Simulation summary

When the Zr-Ni-Zn-Al compound Zr2Ni4ZnAl in P-3m1, No. 164 is calculated with DFT (LDA), the average volume per atom is 14 Å³ per atom.

We ran DFT-PBEsol on cubic KNbO3 (+0.5% uniaxial strain along [001]) and found that its average volume per atom is 13 Å³ per atom. When unstrained KNbO3 (P4mm) is measured, the volume is 12.98 Å³/atom (diffraction).

We ran DFT-r2SCAN on V7Zn in I4/mmm and found that its average volume per atom is 13 Å³ per atom.

When the lanthanum tantalum niobium oxide La2TaNbO8 in C2, No. 5 (-0.8% biaxial strain in the (100) plane) is calculated with SevenNet-l3i5 (machine-learned potential), the average volume per atom is 14 Å³ per atom.